Computed values

Formula, Symmetry, System, Functional, Volume [Å³ per atom], experiment
InN, "P-6m2, No. 187", -, HSE06, 13, InN (P63mc): volume 15.39 Å³/atom (diffraction)
Z-phase TaCrN, "P4/nmm, No. 129", "(001) biaxial strain, ε = +0.75%", PBEsol, 11, -